r²SCAN-L gives CaAgCuSi2 (I-4m2) (at 6 GPa) a volume of 17 Å³ per atom.
PBEsol+D3(BJ) gives Ba2SrCaTe4 (Cmmm, no. 65) a volume of 37 Å³ per atom.
SevenNet-0 (machine-learned potential) gives CaSiF6 (Fm-3m, no. 225) a volume of 16 Å³ per atom.
PET-OMat-S+D3(BJ) (machine-learned potential) predicts that NaSnAs (P63mc, no. 186) has a volume of 26 Å³ per atom.
HSE06 hybrid DFT gives BaIr2BP (I4mm, no. 107) a volume of 19 Å³ per atom.
PET-MAD-S 1.6 (machine-learned potential) gives Pb5Se4Te (R-3m, no. 166) (at p = 6 GPa) a volume of 28 Å³ per atom.
HSE06 hybrid DFT gives In4Ga3P3As4 (R3m, no. 160) (uniaxial [0001] strain of -1.5%) a volume of 25 Å³ per atom.
HSE06 hybrid DFT gives MgIr3 (Imm2, no. 44) (ε_biax = -2.25% in the (001) plane) a volume of 14 Å³ per atom.
HSE06 hybrid DFT gives Mg3Ir2Cu (Cmmm, no. 65) a volume of 15 Å³ per atom.
DFT (PBEsol) gives Ta3VPd4 (I4mm, no. 107) a volume of 16 Å³ per atom.
OFR2 gives CsRbTeF6 (P3, no. 143) a volume of 18 Å³ per atom.
r2SCAN meta-GGA predicts that HfTiN2O (I4mm, no. 107) (ε_biax = +0.8% in the (110) plane) has a volume of 16 Å³ per atom.
PET-OMat-S (machine-learned potential) predicts that MgHg3ZnTe5 (R3m, no. 160) has a volume of 35 Å³ per atom.
DFT (PBEsol) gives In4GaAsSb4 (Imm2, no. 44) (at p = 3 GPa) a volume of 30 Å³ per atom.
DFT (PBEsol) predicts that CsTiO6Br (P312) has a volume of 16 Å³ per atom.
r²SCANh gives LiAgB2S4 (I-4, no. 82) a volume of 15 Å³ per atom.
DFT (PBEsol) predicts that Rb2InGaH4 (Amm2, no. 38) has a volume of 21 Å³ per atom.
HSE06+D3(BJ) predicts that TiZr2S6 (C2/m) has a volume of 20 Å³ per atom.
r²SCAN+D3(BJ) gives Na2InGaS4 (I-4) a volume of 24 Å³ per atom.
r2SCAN meta-GGA predicts that HgZnSeS (Cc) (-2.4% uniaxial strain along [010]) has a volume of 24 Å³ per atom.
MACE-MPA-0 (machine-learned potential) predicts that LiLa2NbO6 (P21/c) has a volume of 13 Å³ per atom.
PET-OMat-S (machine-learned potential) predicts that Co4Ga3Ge (P4/mmm, no. 123) (uniaxial [110] strain of +1%) has a volume of 12 Å³ per atom.
optB86b-vdW predicts that In2GaAsSb2 (I-4m2, no. 119) has a volume of 31 Å³ per atom.
DFT (PBEsol) gives KAlSiO4 (I-4) (+1.2% biaxial strain in the (110) plane) a volume of 16 Å³ per atom. In the lab, unstrained KAlSiO4 (P63) shows a volume of 14.35 Å³/atom (diffraction).
GAM gives PtPd2NiGe2 (P-4m2, no. 115) a volume of 15 Å³ per atom.
PET-OMAD-S (machine-learned potential) gives KMg4SbBi2 (P4/mmm, no. 123) a volume of 30 Å³ per atom.
r2SCAN meta-GGA predicts that 15R-SiC has a volume of 10 Å³ per atom. When SiC (P3m1) is measured, the volume is 10.35 Å³/atom (diffraction).
PET-OMAD-S (machine-learned potential) predicts that YVS4 (I41/a, no. 88) has a volume of 21 Å³ per atom.
PET-OMAD-S (machine-learned potential) predicts that CdHg2Zn2S5 (R3m) has a volume of 23 Å³ per atom.
r2SCAN meta-GGA gives In7Sn2 (P-31m) (+1.6% biaxial strain in the (11-20) plane) a volume of 27 Å³ per atom.
r2SCAN meta-GGA gives RbCdIrBr4Cl2 (C2) (+1.2% biaxial strain in the (100) plane) a volume of 33 Å³ per atom.
PET-OMat-S (machine-learned potential) predicts that PrAuPb (P63mc, no. 186) has a volume of 27 Å³ per atom.